Simulation summary

compound; symmetry; measured; theory; result
wurtzite zinc telluride; P6₃mc; ZnTe (P63mc): band gap = 2.3 eV (nanostructure, micro-photoluminescence of single nanowires at room temperature); PW91; calculated minimum direct energy gap 1.370 eV
hexagonal barium zirconium sulfide; P6₃/mmc; -; GGA-PBEsol; mean atomic volume 24 Å3/atom